Calculated properties

GGA-PBEsol predicts that the (10-10) facet of HfTaN2 (P-3m1) (10.3-Å-thick slab) has a work function of 3.2 eV. GGA-PBEsol predicts that a neutral Se vacancy (next to 3 Hf) in a sheet of Hf2TaSe6 (27-atom cell) has a work function of 4.9 eV. GGA-PBEsol gives the (100) facet of PrAgSb2 (P4/nmm) (4.3-Å-thick slab) an E_surf of 1.0 J m-2. r2SCAN meta-GGA predicts that the (10-11) facet of Rh2ZnSn4 (R-3m) (11.1-Å-thick slab) has a work function of 4.5 eV. PBEsol+DMFT predicts that rhombohedral Y2Fe17N3 (R-3m) has a largest long-lived d-shell local moment in the paramagnetic state of 2.102 μB and a maximum instantaneous local moment of a d shell of 2.553 μB. SevenNet-0 (machine-learned potential) gives the (100) facet of Na3CoO2 (P42/mnm) (9.3-Å-thick slab) an E_surf of 0.4 J m-2. DFT-LDA predicts that platinum substituting for indium in hexagonal YInO3 (P63cm) (1-in-6 replacement) has a cell spin magnetic moment of 1 μB and a largest atomic spin magnetic moment of 0.489 μB. r2SCAN meta-GGA gives a neutral vacancy on the ruthenium sublattice (next to 6 Ru, 6 Sc and 2 Ti) in Sc5TiRu6 (Cmmm) (36-atom supercell) an average outward relaxation of the first-neighbor shell around the defect of 0.004 angstrom and a max. displacement of host atoms of 0.160 angstrom. r2SCAN+rVV10 predicts that CoNi (Pnma) has a DOS within ~0.2 eV of EF of 0.672 states/eV per atom, a spin polarization near the Fermi level of -60.82 % and a largest atomic spin magnetic moment of 1.992 μB. When CoNi (alloy, Fm-3m) is measured, the ordered moment is 1.8 μB (for Co, neutron diffuse scattering). r2SCAN+D3(BJ)-ATM predicts that the (311) facet of Li2O (Fm-3m) (13.8-Å-thick slab) has an ionisation energy of 4.3 eV. r2SCAN meta-GGA gives Si3CSn2 (Cm) a DOS within ~0.4 eV of EF of 0.071 states/eV per atom. TPSS gives palladium substituting for silver in Ba3SrAg (Pm-3m) (dopant: Pd, 25%) a DOS within ~0.4 eV of EF of 1.141 states/eV per atom. rVV10 gives a neutral germanium interstitial in Sc2Ge2Te5 (R3m) (36-atom cell, μi = μi(pure element)) a defect formation energy of 0.9 eV. GGA-PBEsol gives the (11-20) facet of BaPd2Ga (R-3m) (13.1-Å-thick slab) a work function of 3.3 eV. r2SCAN0 predicts that rhenium substituting for germanium in chalcopyrite-type ZnGeP2 (1-in-8 replacement) (remark: doubtful) has a theoretical largest Eg near the Fermi energy of 1.423 eV. Experiment gives undoped ZnGeP2 (chalcopyrite, I-42d) a band gap of 2.2 eV (298 K). r2SCAN meta-GGA predicts that zirconium substituting for copper in BaCu2O2 (I41/amd) (1-in-12 replacement) has a substitutional energy of 0.1 eV.